formula & symmetry & system & experimental value & method & remark & result \\
\hline
V$_{3}$TaO$_{8}$ & R$\bar{3}$, no. 148 & - & - & GGA-PBEsol & - & atomic volume 9 Å^3/atom \\
PbCd$_{2}$SiP$_{4}$ & I$\bar{4}$2m, no. 121 & - & - & PET-OMat-S (machine-learned potential) & - & elastic constant C$_{44}$ 40.22 GPa; ν$_{H}$ 0.288; polycrystalline longitudinal elastic wave velocity v$_{l}$ 4.423 km/s; transverse acoustic velocity v$_{T}$ in polycrystalline form 2.413 km/s; θ$_{D}$^el 275.1 K \\
Sn$_{2}$PdBa & Pnma, no. 62 & - & - & GGA-PBEsol & - & atomic volume 26 Å^3/atom \\
L10 NiFe & P4/mmm & +2.25% uniaxial strain along [110] & unstrained Fe0.5Ni0.5 (alloy, Fm-3m): saturation moment per atom 1.65 μB (magnetisation) & r²SCAN & - & net magnetization 1.8 μB per atom \\
Al$_{2}$In$_{3}$B$_{3}$P$_{8}$ & P222, no. 16 & +2% biaxial strain parallel to (010), zero out-of-plane strain & - & MS-B86bl & - & calculated band gap 0.8 eV \\
B4As3P & P-43m & - & - & GFN1-xTB (tight binding) & - & atomic volume 13 Å^3/atom \\
ordered LiIn$_{0.5}$Ga$_{0.5}$SeTe & P1, no. 1 & - & - & GGA-PBEsol & - & relative energy vs. C2 ordering 39.29 meV per atom \\
Mo$_{2}$ZrSe$_{4}$Te$_{2}$ & Cm, no. 8 & (010) plane strained biaxially by -1.5% & - & r²SCAN & doubtful: the gap is so narrow that the bands may be crossed or inverted & calculated band gap 0.1 eV \\
C$_{5}$H$_{10}$CdN$_{4}$O$_{4}$S$_{2}$ & P2$_{1}$2$_{1}$2$_{1}$, no. 19 & at p = 4 GPa & - & r2SCAN+D3(BJ) & - & lowest Γ-point phonon frequency excluding acoustic modes (imaginary reported as negative) 39.91 cm^-1 \\
Ba2FePbO6 & Fm-3m & at 12 GPa & - & r²SCAN & not the ground state & electronic density of states near the Fermi level (within about 0.2 eV) 0.115 states/eV per atom; spin polarization near the Fermi level 78.83 %; highest spin moment of any atom 3.259 μ_B \\
Al$_{3}$SbSeS$_{2}$ & Cm, no. 8 & - & - & HSE & - & calculated band gap 0.0 eV \\
rock-salt RbF & Fm-3m & +2% uniaxial strain along [001] & unstrained RbF (NaCl structure, Fm-3m): band gap 10.3 eV & vdW-DF-C09 & - & calculated lowest direct bandgap 5.785 eV \\
CsReCl6 & R-3m & at 2 GPa & - & r²SCAN & - & volume change -10.51 % \\
GeO2 & C2/m & -0.5% uniaxial strain along [001] & unstrained GeO2 (P42/mnm): volume 9.20 Å³/atom (diffraction) & rigid-ion Morse (force field) & - & atomic volume 24 Å^3/atom \\
Sn$_{4}$Au & I4$_{1}$/a, no. 88 & - & - & HSE & - & calculated band gap 0.0 eV \\
NiGe2 & C2/m & - & - & MVS & - & electronic density of states near the Fermi level (within about 0.2 eV) 0.306 states/eV per atom \\
PtRh$_{4}$Si$_{2}$ & R$\bar{3}$m, no. 166 & - & - & MACE-MPA-0 (machine-learned potential) & - & compression modulus 203 GPa \\
CuPt$_{4}$Ni$_{3}$ & P4/mmm, no. 123 & - & - & EAM (force field) & - & elastic constant C$_{44}$ 86.45 GPa; ν$_{H}$ 0.377; polycrystalline longitudinal elastic wave velocity v$_{l}$ 4.128 km/s; transverse acoustic velocity v$_{T}$ in polycrystalline form 1.835 km/s; θ$_{D}$^el 264.5 K \\
Ag4AlGa3Se8 & C2 & on the lattice of Ag4AlGa3S8 & - & HSE & doubtful: the cells may differ in a second way, such as a distortion that only some of them made, so their differences needn't come from the stated change & electron band mass 0.15 m0 \\
LiNi$_{5}$P & P4/mmm, no. 123 & +4.5% [110] uniaxial strain, lateral dimensions fixed & - & r2SCAN-L & - & net magnetization 0.1 μB per atom \\
B2 rhodium aluminide & Pm$\bar{3}$m, no. 221 & (110) plane strained biaxially by +2% & - & TPSS & - & atomic volume 14 Å^3/atom \\
HfBi$_{2}$PbO$_{6}$ & R3, no. 146 & - & - & AM05 & - & atomic volume 16 Å^3/atom \\
γ-indium(II) selenide & - & under uniaxial strain of +2% in the [1$\bar{1}$00] direction & unstrained InSe (rhombohedral, R3m): a = 4 Å (X-ray diffraction), density 5.59 g/cm³ & HSE06+D3 & - & unit cell dimension a 4.084 Å; c 25.56 Å; theoretical density 5.298 g cm⁻³; average nearest-neighbour interatomic distance 2.643 Å; minimum distance from Se to its nearest neighbors 2.643 Å; longest center-to-vertex distance in the Se coordination polyhedron 2.655 Å \\
AlCr$_{4}$Mn & F$\bar{4}$3m, no. 216 & - & - & PBEsol+DMFT & - & largest local d moment surviving at long times in the paramagnet 1.753 μ_B; maximum instantaneous local moment of a d shell 2.654 μ_B; quasi-particle mass in units of the bare band mass 2.319 \\
Ni$_{5}$Hf$_{4}$Y & P4/mmm, no. 123 & - & - & r²SCAN & - & electronic density of states near the Fermi level (within about 0.2 eV) 0.761 states/eV per atom \\
CAtN & R3m, no. 160 & in the CIN lattice & - & HSE06+BSE & - & ground-state direct-exciton binding energy 1.464 eV; optical gap (lowest bright exciton) 4.469 eV; BSE refractive index at 589 nm 2.111 \\
InWTiC & P6$_{3}$mc, no. 186 & - & - & HSE & without LO-TO splitting & top zone-centre optical mode 697 cm^-1 \\
Sn$_{3}$NiRu$_{2}$ & Cmmm, no. 65 & in the Fe$_{2}$NiSn$_{3}$ lattice & - & r²SCAN & doubtful & spin polarization near the Fermi level -26.00 % \\
NbTaCN & R$\bar{3}$m, no. 166 & - & - & PET-OMat-S (machine-learned potential) & - & compression modulus 293 GPa \\
Sr2CuPd3P4 & P-4m2 & - & - & GGA-PBEsol & - & electronic density of states near the Fermi level (within about 0.2 eV) 0.345 states/eV per atom \\
Mn$_{4}$WV & P$\bar{3}$m1, no. 164 & - & - & HSE & - & calculated band gap 0.0 eV \\
SnLi$_{3}$ & Fm$\bar{3}$m, no. 225 & - & - & LDA & - & formation enthalpy -0.4 eV/atom \\